C44, by material and method

YbAl3 (Pm-3m)
- calculated, r2SCAN meta-GGA: 78.1 GPa
- experiment: 81 GPa (cubic AuCu3-type, single crystal, 300 K, inelastic x-ray scattering)
- experiment: 86 GPa (cubic AuCu3-type, single crystal, 10 K, inelastic x-ray scattering)

α-Fe2O3 (R-3c)
- calculated, DFT-LDA: 172 GPa
- calculated, PBE0: 88.3 GPa
- calculated, HSE06 hybrid DFT: 88.4 GPa
- experiment: 85.3 GPa

galena (PbS) (Fm-3m)
- calculated, DFT (PBE): 20.06 GPa
- calculated, DFT-LDA: 20.03 GPa
- calculated, HSE06 hybrid DFT: 21.77 GPa
- experiment: 23 GPa (300 K)
- experiment: 25 GPa (galena, single crystal, 298 K)
- experiment: 24.8 GPa (cubic)

zinc-blende InSb (F-43m)
- calculated, DFT (PBE): 25.32 GPa
- calculated, DFT-LDA: 29.16 GPa
- calculated, PBE0: 31.5 GPa
- experiment: 30.2 GPa (ZnS type, single crystal, adiabatic)

Bi12SiO20 (I23)
- calculated, DFT-LDA: 29.7 GPa
- calculated, DFT (PBE): 18.5 GPa
- calculated, PBE0: 17.2 GPa
- experiment: 24.7 GPa (cubic, single crystal, 298 K)
- experiment: 25 GPa (cubic, single crystal)

matlockite-type SrClF (P4/nmm)
- calculated, r2SCAN meta-GGA: 29.7 GPa
- calculated, DFT (PBEsol): 28 GPa
- calculated, DFT-LDA: 32.5 GPa
- experiment: 28.7 GPa (ultrasonic and Brillouin scattering)

SrFCl (P4/nmm)
- calculated, DFT-LDA: 32.22 GPa
- calculated, SevenNet-l3i5 (machine-learned potential): 22.14 GPa
- calculated, revPBE+D3(BJ): 25.09 GPa
- experiment: 28.7 GPa (ultrasonic and Brillouin scattering)

α-MoSi2
- calculated, DFT (PBE): 194 GPa
- calculated, HSE06 hybrid DFT: 222 GPa
- calculated, PBE0: 226 GPa
- experiment: 204.2 GPa
- experiment: 207 GPa (C11b, single crystal, 0 K values)

gamma′-Ni3Al (Pm-3m)
- calculated, HSE06 hybrid DFT: 134.4 GPa
- calculated, PBE0: 141 GPa
- calculated, DFT (PBEsol): 146.3 GPa
- experiment: 125.8 GPa (cubic, single crystal)

pyrargyrite Ag3SbS3 (R3c)
- calculated, r2SCAN+rVV10: 9.2 GPa
- experiment: 11.6 GPa (pyrargyrite, single crystal)

cubic NaClO3
- calculated, DFT-LDA: 14.6 GPa
- calculated, PBE0: 12.3 GPa
- calculated, DFT (PBEsol): 11.8 GPa
- experiment: 11.8 GPa (cubic, single crystal)
- experiment: 11.6 GPa (cubic, single crystal, 298 K)
- experiment: 11.74 GPa (298 K, ultrasonic pulse superposition)

AuCu3-type LaSn3
- calculated, DFT (PBEsol): 42.03 GPa
- calculated, r2SCAN meta-GGA: 36.88 GPa
- calculated, DFT (PBE): 34.77 GPa
- experiment: 33.5 GPa (295 K, inelastic neutron scattering)

TlInSe2 (I4/mcm)
- calculated, r2SCAN meta-GGA: 11.74 GPa
- calculated, DFT (PBE): 8.2 GPa
- calculated, DFT-LDA: 15.61 GPa
- experiment: 11.88 GPa (single crystal, ultrasonic pulse-echo overlap)

fcc Kr (Fm-3m)
- calculated, r2SCAN+rVV10: 3.8 GPa
- experiment: 1.35 GPa (solid, single crystal, 115 K)
- experiment: 2.68 GPa (10 K, inelastic neutron scattering)
- experiment: 1.44 GPa (fcc, single crystal, 114 K, zero sound, neutron scattering)

cubic perovskite KMgF3
- calculated, DFT (PBE): 43.83 GPa
- calculated, DFT-LDA: 49.4 GPa
- calculated, DFT (PBEsol): 45.38 GPa
- experiment: 50 GPa (298 K, ultrasonic pulse superposition)
- experiment: 49.83 GPa

hexagonal close-packed Lu
- calculated, HSE06 hybrid DFT: 37.4 GPa
- calculated, PET-OMAD-S (machine-learned potential): 22.01 GPa
- calculated, MS2: 33.5 GPa
- experiment: 26.79 GPa (hcp, single crystal, 300 K)
- experiment: 26.8 GPa (295 K, measured values compiled by Hearmon)